Computed values

formula  symmetry  case  functional  remark  result  experiment
WMo3S3Se5  P3m1  +1.5% shear strain between [0001] and [1-100]  PBE+D3(BJ)  doubtful: the gap is so narrow that the bands may be inverted  direction-averaged hole mass mh (harmonic mean) 1.143 m_0  -
Cu2 O8 S1 Se1  Amm2, orthorhombic  -1% biaxial strain in the (001) plane  PET-OMat-S+D3(BJ) (machine-learned potential)  -  cell volume per atom 11 Å3/atom  -
Al1 Cl4 Cu1  P2/m, monoclinic  -  HSE06 hybrid DFT  -  theoretical band gap 3.6 eV  Al1 Cl4 Cu1 (P-42c): optical gap = 4.3 eV (powder, diffuse reflectance edge)
Ca2 O6 Ru1 Sn1  P4/mmm, tetragonal  -  DFT (PBE)  doubtful  spin polarization near the Fermi level -32.77 %; highest spin magnetic moment among all atomic sites 1.319 μB  -
Ti  P6/mmm, hexagonal  -  DFT (PBE)  -  elastic-constant Debye temperature TD 469.6 K  Ti (P63/mmc): Debye temperature = 430 K (approximate value)
Co1 Fe3 Pt3  Cm, monoclinic  -  DFT (PBEsol)  -  net spin moment 1.6 μB per atom  -
B1 Ga1 Sb2  R3m, rhombohedral  -  DFT (PBEsol)  -  cell volume per atom 23 Å3/atom  -
Al5 Ta1  P6322, hexagonal  -  TPSS  doubtful: it includes the strain energy of another functional's geometry  formation energy from the elements -0.2 eV/atom  -
Al3 As1 Sb2  I-4m2, tetragonal  -  DFT (PBE)  -  effective mass of electrons 0.13 m_0  -
Li3Bi  P63/mmc  -  HSE06@PBE  -  theoretical minimum direct band gap 1.512 eV  -
ordered Mg0.5Cd0.5S  R-3m, rhombohedral  -  DFT (PBE)  without LO-TO splitting  ω_max(Γ) 273 cm-1  -
Ge2 Sb1 Sc1 Te5  P3m1, trigonal  -  vdW-DF-cx  -  theoretical band gap 0.4 eV  -